Computed values

compound; symmetry; case; experiment; theory; remark; result
BaTi2HfO6; Pmn2_1; -; -; r2SCAN; -; largest spin moment on one atom 0.720 μB
V3Ru3Ga2; R3m; (11-20) facet, 8.4 Å thick film; -; r2SCAN; -; work function 4.67 eV
MgZn3S2TeSe; Pm; -; -; SevenNet-0 (machine-learned potential); -; "transverse speed of sound in a polycrystal 2.061 km/s; elastic Debye temperature 239.1 K"
La8As3PS4; R-3m; Te incorporated on the S sublattice (TeS) (site 2 of 2), 1 out of 8; -; PET-OMAD-S (machine-learned potential); -; substitution energy 1.59 eV
Mg3Pd4Al2; P-3m1; (10-11) facet, 10.3 Å thick film; -; r2SCAN; -; work function 3.95 eV
Cr3Si-type Ti3Pt; -; -; volume = 15.91 Å³/atom (diffraction); HSE03; -; volume 15.8 Å³/atom
Pd2Cu2Sn; C2/m; Ni substituting for Pd, 1 in 12; -; SevenNet-l3i5 (machine-learned potential); -; substitution energy 0.54 eV
RbCaSb; P4/nmm; (100) facet, 16.0 Å thick film; -; vdW-DF3-opt2; -; calculated smallest direct gap 1.071 eV
Ag5Te2Se; C2/c; -; -; HSE03; -; density of states within about 0.4 eV of the Fermi level 0.335 states/eV per atom
Ni2As; Fm-3m; (111) facet, 6.2 Å thick film; -; BLYP; -; density of states within about 0.2 eV of the Fermi level 0.709 states/eV per atom
In6AlAs4Sb3; R3m; neutral In vacancy (site 1 of 6), 42-atom cell; -; LDA; doubtful: the moment doesn't fit the electron count, so bands are partly filled on this k-mesh; calculated gap between filled and empty levels 0.000 eV
Ru5Al6; C2/m; neutral Al monovacancy (VAl) (6-fold site), 33-atom simulation cell, Al-rich chemical potentials; -; HSE06; doubtful: it includes the strain energy of another functional's geometry; formation energy 4.50 eV
Rh6CoNiAl8; I4/mmm; -; -; v2-sregTM; -; density of states within about 0.4 eV of the Fermi level 0.373 states/eV per atom
Nb7Rh6; R-3m; -; -; HSE06; doubtful: it includes the strain energy of another functional's geometry; formation energy -0.50 eV/atom
Cd2PbGeP4; I-4; -; -; MS-PBEl; -; electron effective mass 0.04 m_e
HfTiBr6; P-31m; -; -; rVV10; -; "density of states within about 0.4 eV of the Fermi level 0.551 states/eV per atom; spin polarisation near the Fermi level 42.78 %"
Hf4Mn; I4/m; Ti incorporated on the Hf sublattice (TiHf), 1 out of 20; -; r²SCAN-L; -; density of states within about 0.4 eV of the Fermi level 0.968 states/eV per atom
Mn2Cl2BrI; Cm; Ag incorporated on the Mn sublattice (AgMn) (next to 3 Br and 3 Cl), 1 out of 8; -; SOGGA; doubtful: the moment doesn't fit the electron count, so bands are partly filled on this k-mesh; "net spin moment of the cell 4.704 μB; largest spin moment on one atom 4.354 μB"
RbSb; P2_12_12_1; -; a = 7.315, b = 7.197, c = 12.815 Å (on the paper's own axes), density = 4.08 g/cm³ (X-ray); r2SCAN; -; "lattice constant a 7.258 Å; lattice constant b 7.409 Å; lattice constant c 12.92 Å; density 3.962 g/cm³; mean distance to the nearest neighbour 3.274 Å; shortest distance between two atoms 2.866 Å"
Ti3TaIn2; P4/mmm; (110) facet, 7.0 Å thick film; -; HSE06; -; density of states within about 0.2 eV of the Fermi level 0.949 states/eV per atom
LaCoN3; C2/m; -; -; PBEsol; -; calculated smallest direct gap 0.442 eV
δ-SrSiO3; -; H incorporated on the O sublattice (HO) (site 7 of 9), 1 out of 18; -; r²SCAN-L; -; "calculated widest gap near the Fermi level 4.757 eV; calculated gap between filled and empty levels 0.000 eV"
Rh7Pd; Fm-3m; Li incorporated on the Pd sublattice (LiPd), 1 out of 4; -; MACE-MPA-0 (machine-learned potential); -; substitution energy -0.53 eV
Cd5HgTe6; C2; (100) facet, 20.7 Å thick film; -; r2SCAN; -; surface energy 0.29 J/m2